Calculated properties

[CAM-B3LYP] Fe₂LiIO₆ (space group R3): volume = 11.7 Å3/atom
[GGA-PBEsol] hexagonal iron germanide (space group P6/mmm), -3.6% uniaxial strain along [1-100]: volume = 13.6 Å3/atom [experimental value: unstrained FeGe (P213): volume = 12.89 Å³/atom (diffraction)]